First-principles data

Ga4Ca2SO7 (R3m) was studied in r²SCAN+D3(BJ)-ATM, where its mean atomic volume equals 12 A^3/atom.

chalcopyrite CdSnAs2 (I-42d) (+3% uniaxial strain along [110], other dimensions held) was studied in DFT (r2SCAN), where its energy difference ΔE with respect to the unstrained lattice equals 7.209 meV/atom and its uniaxial stress σ (positive in tension) equals 2.645 GPa.

h-BN (P63/mmc) (+3.6% shear strain between [11-20] and [0001]) was studied in r²SCAN+rVV10, where its softest optical mode frequency at q = 0 (negative if unstable) equals 51.06 1/cm.

Within PET-OMat-S+D3(BJ) (machine-learned potential), SnZrHf2Se8 (P3m1) (+3.6% shear strain between [11-20] and [0001]) (remark: without LO-TO splitting) is found to have a maximum zone-center phonon frequency (no LO-TO splitting) of 263 1/cm.

HfZrS3Te (Cm) (-1.5% biaxial strain in the (100) plane) was studied in rVV10, where its mean atomic volume equals 25 A^3/atom.

SnS2 (R-3m) was studied in rVV10, where its energy relative to the 1T phase equals 0.60 meV/atom.

Within optB88-vdW, CsY2TlSe4 (P-6m2) (-1% uniaxial strain along [0001]) is found to have a computed smallest direct gap of 2.309 eV.

Bi2Ca2O7 (C2/m) was studied in DFT (LDA), where its mean atomic volume equals 17 A^3/atom.

Ti8TaZrHf2 (C2/m) was studied in r²SCAN+SOC (remark: doubtful: it includes the strain energy of another functional's geometry), where its alloy formation enthalpy from the Immm parent compounds HfZrTi4 and HfTaTi4 equals 4.179 meV/atom.

Within PBEsol+D3(BJ)-ATM, InRh2Zn (Fm-3m) (on the lattice of LiRh2In) (remark: doubtful) is found to have a mean Fermi velocity ⟨vF⟩ of 7.025 10⁵ m/s.

Within DFT (r2SCAN), BC8 Si is found to have a softest optical mode frequency at q = 0 (negative if unstable) of 174.4 1/cm.

Ga3Ni2Co (P4/mmm) (at 4 GPa) was studied in DFT (LDA), where its near-Fermi-level density of states (DOS, window half-width ≈ 0.2 eV) equals 0.539 states/eV per atom.

W3Ta4 (P6/mmm) was studied in SevenNet-l3i5 (machine-learned potential), where its ΔEf equals 0.0 eV atom⁻¹.

InAgAu4 (C2/m) (+1.6% uniaxial strain along [001], other dimensions held) was studied in DFT (LDA), where its near-Fermi-level density of states (DOS, window half-width ≈ 0.2 eV) equals 0.307 states/eV per atom, its energy difference ΔE with respect to the unstrained lattice equals 2.935 meV/atom and its uniaxial stress σ (positive in tension) equals 3.159 GPa.

SrPb3Te4 (Cmmm) was studied in DFT (r2SCAN), where its ΔEf equals -0.9 eV atom⁻¹.

Within BEEF-vdW, K2CuF2Br2 (C2/m) is found to have a computed band gap Eg of 0.2 eV.

Al2Bi2BaO7 (R32) (+1.5% biaxial strain in the (0001) plane) was studied in DFT (r2SCAN), where its softest optical mode frequency at q = 0 (negative if unstable) equals 31.24 1/cm.

Within DFT (PBEsol), scheelite-type WPbO4 (I41/a) is found to have a softest optical mode frequency at q = 0 (negative if unstable) of 52.98 1/cm.

Within DFT (r2SCAN), AlZnNi (Imma) is found to have a mean atomic volume of 15 A^3/atom.

AlSe2 (C2/m) was studied in rVV10, where its computed band gap Eg equals 0.5 eV.

BiLuLi2Te4 (P2/m) was studied in MS2 (remark: doubtful: it includes the strain energy of another functional's geometry), where its ΔEf equals -0.9 eV atom⁻¹.

When VScO4 (I41/amd) at ambient pressure is measured, the highest zone-centre phonon is 914.2 cm⁻¹ (powder, Raman). Within DFT (r2SCAN), zircon-type VScO4 (I41/amd) (at 4 GPa) (remark: without LO-TO splitting) is found to have a maximum zone-center phonon frequency (no LO-TO splitting) of 960 1/cm.

ordered In1.5Ga0.5Sb (P-3m1) was studied in rSCAN, where its mean atomic volume equals 26 A^3/atom.

Hg6MgSe5Te2 (R3m) (-2.4% biaxial strain in the (0001) plane, other dimensions held) was studied in DFT (r2SCAN), where its average nearest-neighbor distance equals 2.650 angstrom, its shortest Mg–neighbor distance in the first coordination shell equals 2.531 angstrom and its longest Mg bond length in the first coordination shell equals 2.709 angstrom.